With rVV10, we obtain for 1T-HfSe2 (space group P-3m1) (remark: doubtful) a c-axis lattice thermal conductivity at 300 K of 1.788 W/(m·K).
Calculations on HBr phase III (under 0.5 GPa pressure) with HSE06+D3 yield a calculated bandgap energy of 6.00 eV.
Calculations on V2Ni (space group Fmmm, No. 69) with PBEsol (remark: without LO-TO splitting) yield a top zone-centre optical mode of 293 cm^-1.
With PET-MAD-S 1.6 (machine-learned potential), we obtain for Li2MgHgF6 (space group R3, No. 146) a formation energy from the elements of -2.88 eV/atom.
Calculations on half-Heusler TiPtGe (space group F-43m) (+1.5% biaxial strain in the (110) plane) with PBEsol yield a calculated bandgap energy of 0.74 eV.
With PET-OMat-S (machine-learned potential), we obtain for Rb2NaTeH (space group P4/mmm) a formation energy from the elements of -0.60 eV/atom.
Calculations on Rb2BaThTe4 (space group P2/m, No. 10) with PBEsol yield an ε(0) of 12.3.
Calculations on SrMg3Ga (space group Cmcm, No. 63) with r2SCAN+D3(BJ) (remark: doubtful: it includes the strain energy of another functional's geometry) yield an energy of mixing ΔE_mix (reference states: SrGa4 and SrMg4, both in space group I4/mmm) of -76.75 meV per atom.
With PET-OMat-S (machine-learned potential), we obtain for Pd2P (space group Fm-3m, No. 225) (remark: without LO-TO splitting) a top zone-centre optical mode of 257 cm^-1.
With LDA, we obtain for Ba4As2BrI (space group R-3m, No. 166) an elastic stiffness constant C33 of 42.43 GPa, an elastic stiffness constant C44 of 23.43 GPa, a ν_VRH of 0.278, a polycrystalline P-wave velocity of 3.338 km s⁻¹, an aggregate shear-wave velocity VS of 1.851 km s⁻¹ and a Debye temperature from elastic constants of 183.7 K.
With PBEsol on HSE06 bands with spin–orbit coupling, we obtain for GaAl2N3 (space group P3m1, No. 156) (ε_[0001] = -3%, uniaxial) a 300 K electron mobility averaged over x, y and z of 499.2 cm²/(V s), a longitudinal electron mobility (parallel to stress, 300 K) of 443.1 cm²/(V s), a mean electron mobility transverse to the applied stress at 300 K of 527.3 cm²/(V s), a hole mobility μh at 300 K (averaged over directions) of 36.26 cm²/(V s), a hole mobility parallel to the applied stress at 300 K of 43.14 cm²/(V s) and an average hole mobility perpendicular to the stress at 300 K of 32.82 cm²/(V s).
Calculations on Na3Ba3AsSb2 (space group P-62m, No. 189) with r2SCAN+D4+SOC yield a volume of 33.7 Å^3/atom.
With PET-OMAD-S (machine-learned potential), we obtain for Cd4BeSeTe4 (space group I-4m2, No. 119) an elastic stiffness constant C44 of 21.79 GPa, a ν_VRH of 0.337, a polycrystalline P-wave velocity of 3.433 km s⁻¹, an aggregate shear-wave velocity VS of 1.701 km s⁻¹ and a Debye temperature from elastic constants of 182.2 K.
Calculations on AlClBrI (space group P21/m) with HSE06+D3 yield a calculated bandgap energy of 4.64 eV.
With HSE06, we obtain for MgCd2PbSSe3 (space group Pm, No. 6) a volume of 29.1 Å^3/atom.
Calculations on HfSeH2 (space group Pmn2_1, No. 31) with LDA (VWN) yield a DOS near EF (about ±0.2 eV) of 0.008 states/eV per atom.
With PET-OMat-S (machine-learned potential), we obtain for Li4Ge4AsP3 (space group R3m, No. 160) an elastic stiffness constant C44 of 23.53 GPa, a highest zone-center phonon frequency of the computed cell of 355.1 cm^-1, a ν_VRH of 0.179, a polycrystalline P-wave velocity of 4.642 km s⁻¹, an aggregate shear-wave velocity VS of 2.902 km s⁻¹ and a Debye temperature from elastic constants of 356.0 K.
With PBEsol, we obtain for Ag4CuNCl2 (space group Immm, No. 71) a calculated bandgap energy of 0.00 eV.
Calculations on HfSnPtSe6 (space group P312, No. 149) with rVV10 yield a highest zone-center phonon frequency of the computed cell of 208.0 cm^-1.
Calculations on ZrNiSi (space group Imma, No. 74) with HSE06 yield a volume of 14.2 Å^3/atom.
With PBEsol, we obtain for Ba3CaSe4 (space group P4/mmm, No. 123) a harmonic average of the effective mass of holes over crystal directions of 0.452 m_0, a Hill shear modulus of 24.03 GPa, an aggregate Young's modulus Y (VRH) of 60.52 GPa, an elastic stiffness constant C11 of 71.73 GPa and an elastic stiffness constant C12 of 39.13 GPa.
Calculations on MgGeO3 ilmenite with PBEsol (remark: without LO-TO splitting) yield a top zone-centre optical mode of 685 cm^-1. Experimentally, it has a highest zone-centre phonon of 719 cm⁻¹ (powder, 293 K, Raman spectroscopy).
With SOGGA11, we obtain for LaAg2Al2 (space group I4/mmm, No. 139) (at the lattice parameters of LaAg2Sn2) a DOS near EF (about ±0.2 eV) of 0.889 states/eV per atom.
Calculations on SrMoF6 (space group P312, No. 149) (biaxial ε∥ = -0.8%, (11-20) plane) with HSE06 yield an out-of-plane strain normal to (11-20) of 1.297 %.
Calculations on Li2Ba2PAs (space group P-6m2) with r²SCAN yield an average lattice thermal conductivity at 300 K of 2.301 W/(m·K), a κ_lat ⊥ c at 300 K of 2.434 W/(m·K) and a directionally averaged lattice thermal conductivity at 300 K without isotope scattering of 2.326 W/(m·K).
Calculations on BeCd2Se3 (space group Cc) with LDA yield a volume of 23.0 Å^3/atom.
Calculations on Na2TlInCl4 (space group P2/m, No. 10) (at the lattice parameters of Na2TlInBr4) with r²SCAN yield a wavenumber of the lowest-lying optical phonon at the Brillouin zone centre (negative if imaginary) of -36.14 cm^-1, an ε∞ (isotropic average) of 3.127 and an orientationally averaged refractive index in the long-wavelength limit of 1.768.
Calculations on Pt2Ge (space group I4/mmm, No. 139) with HSE12 yield a DOS near EF (about ±0.2 eV) of 0.202 states/eV per atom and a ⟨vF⟩ of 13.31 10⁵ m/s.
With r²SCAN, we obtain for Ag2ZnSiSSe3 (space group Cm) a volume of 23.2 Å^3/atom.
Calculations on Fe8Co2GaSn (space group I4/mmm, No. 139) with PBEsol yield a volume of 11.7 Å^3/atom.
With HSE06, we obtain for In3Ga2AsSb4 (space group R3m, No. 160) a formation energy from the elements of -0.24 eV/atom.
Calculations on SrTiN2 (space group P4/nmm, No. 129) with DD-RSH-CAM yield a calculated minimum vertical band gap of 2.196 eV. In experiments on it, the band gap is 1.63 eV (polycrystal, optical absorption edge).